DFT results

1. IrNi3Si8 [R-3m], +1.2% biaxial strain in the (0001) plane: GGA-PBE volume 14.2 Å³/atom
2. TiPS3 [R-3, no. 148]: PBE+D3(BJ) volume 18.1 Å³/atom
3. Mo2Ba3O7 [I4/mmm, no. 139], -2% biaxial strain in the (110) plane: PET-OMAD-S (machine-learned potential) volume 14.0 Å³/atom
4. Ga10PtEu2 [I4/mmm, no. 139]: PBE+U volume 20.5 Å³/atom
5. Zr2TaN3 [I4/mmm, no. 139]: GGA-PBEsol volume 11.3 Å³/atom
6. α-quartz silicon dioxide [P3_221, no. 154]: CHGNet 0.3.0+D3(BJ) (machine-learned potential) volume 12.7 Å³/atom [experiment: volume = 12.55 Å³/atom (diffraction)]
7. In2ScBN4 [P3m1, no. 156]: r²SCAN volume 13.1 Å³/atom
8. ordered Ta0.6Nb0.4C [C2/m, no. 12], -1.2% biaxial strain in the (001) plane: PET-OMat-S (machine-learned potential) volume 11.1 Å³/atom
9. PbTiO3 [P4mm]: r²SCAN volume 12.9 Å³/atom [experiment: volume = 12.67 Å³/atom (158 K, diffraction)]
10. Th2P2SeS [P2_1/m, no. 11]: MACE-MPA-0 (machine-learned potential) volume 22.1 Å³/atom
11. NiHfGe2 [Pmc2_1, no. 26], +0.5% biaxial strain in the (001) plane: GGA-PBE volume 16.6 Å³/atom
12. Pd7Se2 [P2_1/c, no. 14], -3.6% biaxial strain in the (010) plane: PET-OMat-S (machine-learned potential) volume 15.8 Å³/atom [experiment: unstrained Pd7Se2 (P21/c): volume = 15.45 Å³/atom (diffraction)]
13. niobium mononitride [Fm-3m, no. 225]: DFT-LDA volume 10.4 Å³/atom [experiment: volume = 10.47 Å³/atom (diffraction)]
14. Li4Fe4As3Bi [P4mm, no. 99], -1.6% uniaxial strain along [001]: GGA-PBEsol volume 15.0 Å³/atom
15. SrCu2N2 [P2/m], -0.75% biaxial strain in the (010) plane: GGA-PBE volume 14.2 Å³/atom
16. α-NaH2N [Fddd], +1.5% uniaxial strain along [001]: GGA-PBEsol volume 11.2 Å³/atom [experiment: unstrained NaH2N (Fddd): volume = 11.79 Å³/atom (diffraction)]
17. OsV6Ge [Pm-3, no. 200], +1.5% uniaxial strain along [110]: MACE-MPA-0 (machine-learned potential) volume 13.4 Å³/atom
18. AuCoNbY [Amm2, no. 38], at 6 GPa: MACE-MPA-0 (machine-learned potential) volume 18.1 Å³/atom
19. TiTaCo6 [P4/mmm]: GGA-PBEsol volume 11.3 Å³/atom
20. ordered W0.75Mo0.25Si2 [Cmmm, no. 65], +1% biaxial strain in the (100) plane: GGA-PBE volume 13.9 Å³/atom
21. Ga3P2Sb [Imm2, no. 44]: MACE-MPA-0 (machine-learned potential) volume 23.5 Å³/atom
22. Ti2MoFe [P2/m], +1% uniaxial strain along [001]: GGA-PBE volume 14.6 Å³/atom
23. HgCd2S3 [I-4m2, no. 119], +2% biaxial strain in the (001) plane: DFT-LDA volume 24.2 Å³/atom
24. barium iron tantalate [P4/mmm, no. 123]: CHGNet 0.3.0 (machine-learned potential) (remark: not the ground state) volume 13.9 Å³/atom